ordered Mg0.75Hg0.25O [Cmmm, no. 65], -0.75% biaxial strain in the (100) plane / SCAN / cell volume per atom: 10.6 Å³/atom
strontium titanium chromium telluride Sr2TiCrTe6 [P-3m1, no. 164] / MACE-MPA-0 (machine-learned potential) / lowest Γ-point phonon frequency excluding acoustic modes (imaginary reported as negative): -42.63 1/cm
wurtzite AgI / PBE / lowest Γ-point phonon frequency excluding acoustic modes (imaginary reported as negative): 17.68 1/cm
strontium calcium fluoride Sr2CaF6 [Immm, no. 71], at 15 GPa / SevenNet-l3i5 (machine-learned potential) / cell volume per atom: 13.6 Å³/atom
Ni2Co2GeSi3 [Pm, no. 6], +2.4% biaxial strain in the (001) plane, other dimensions held / r2SCAN / DOS within ~0.2 eV of E_F: 0.359 states/eV per atom
BiRuFe2O6 [R3] / PBEsol (remark: doubtful) / DOS within ~0.2 eV of E_F: 0.537 states/eV per atom / spin polarization near the Fermi level: -81.06 % / maximum spin magnetic moment on a single atom: 3.552 μB
tetragonal PbTiO3 [P4mm], at 8 GPa / PET-MAD-S 1.6 (machine-learned potential) / cell volume per atom: 11.9 Å³/atom [observed: PbTiO3 (P4mm) at ambient pressure: volume = 12.68 Å³/atom (298 K, diffraction)]
SiCO4 [C2, no. 5] / PBE / cell volume per atom: 11.0 Å³/atom